Calculations on ordered Ga0.2Al0.8P (#82) with HSE06@PBE yield a calculated electronic band gap of 2.36 eV.

Calculations on an isolated sheet of Pt3HfS3Te2Se3 with DFT-HSE06 yield a calculated electronic band gap of 0.85 eV.

Calculations on a (010)-oriented surface of monoclinic hafnia (film thickness 10.3 Å) with HSE06@PBE yield a calculated electronic band gap of 3.28 eV. In the lab, bulk HfO2 (monoclinic, P21/c) shows a band gap of 6.0 eV (approximate).

With DFT-PBE, we obtain for SnPbSSe (#160) a calculated electronic band gap of 0.15 eV.

With LDA (VWN), we obtain for SnTaSe4 (#10) a calculated electronic band gap of 0.00 eV.

Calculations on a (001)-oriented surface of TiGe2O6 (#5) (film thickness 11.7 Å) with DFT-PBE yield a calculated electronic band gap of 4.00 eV.

Calculations on an isolated sheet of Bi2Te3 (bismuth telluride) with LAK yield a calculated electronic band gap of 1.36 eV.

Calculations on the (10-10) surface of wurtzite CdSe (P63mc) (11.4 Å film) with WC yield a calculated electronic band gap of 1.12 eV. When bulk CdSe (α, P63mc) is measured, the band gap is 1.74 eV (298 K).

Calculations on a (010)-oriented surface of TiSi2-type titanium digermanide (film thickness 8.5 Å) with optB88-vdW yield a calculated electronic band gap of 0.00 eV. Experiment gives bulk TiGe2 (Fddd) a band gap of 0 eV (metallic, no gap).

Calculations on magnesium aluminate spinel with DFT (LDA) yield a calculated electronic band gap of 5.52 eV.

Calculations on a (11-20)-oriented surface of ordered Ga0.6Al0.4P (#160) (film thickness 7.8 Å) with DFT-PBE yield a calculated electronic band gap of 1.35 eV.

With DFT (LDA), we obtain for ordered Cd0.5Zn0.5Cl2 (#10) a calculated electronic band gap of 3.32 eV.

With HSE06@PBE, we obtain for ordered InSe0.5S0.5 (#8) a calculated electronic band gap of 1.11 eV.

Calculations on a (11-20)-oriented surface of SnGe4C (#156) (film thickness 5.9 Å) with optB88-vdW yield a calculated electronic band gap of 0.00 eV.

With PBE0@PBE, we obtain for a sheet of alpha-GeSe (Pnma) (3 layers) a calculated electronic band gap of 2.02 eV. As measured, GeSe (Pnma) has a band gap of 1.26 eV (nanostructure, 4 layers, diffuse reflectance).

Calculations on a (11-20)-oriented surface of ordered PbTe0.5S0.5 (#166) (film thickness 8.7 Å) with DFT (LDA) yield a calculated electronic band gap of 1.06 eV.

With DFT-PBEsol, we obtain for the (11-20) surface of MgZnSe2 (P3m1) (6.1 Å film) a calculated electronic band gap of 2.49 eV.

Calculations on cubic CsPbCl3 (Pm-3m) with DFT-PBE yield a calculated electronic band gap of 2.22 eV.

With HSE06@PBE, we obtain for SnIn2MgN4 (#6) a calculated electronic band gap of 1.01 eV.

With DFT-PBEsol, we obtain for a (010)-oriented surface of ordered Mg0.5Zn0.5O (#12) (film thickness 7.5 Å) a calculated electronic band gap of 0.82 eV. Experimentally, Mg0.5Zn0.5O (alloy, P63mc) has a band gap of 4.5 eV (film).

With DFT-HSE06, we obtain for a sheet of SbVC2 (R3m) (3 layers) a calculated electronic band gap of 0.21 eV.

Calculations on ordered AlP0.2As0.8 (#44) with revPBE+D3(BJ) yield a calculated electronic band gap of 1.48 eV.

With HSE06@PBE, we obtain for the (001) surface of CdBiS2Cl (Pnma) (18.8 Å film) a calculated electronic band gap of 1.86 eV.

With HSE06@PBE, we obtain for a (100)-oriented slab of ordered Mg0.5Zn0.5F2 (~13 Å thick ({110} of the parent tetragonal lattice)) a calculated electronic band gap of 6.59 eV.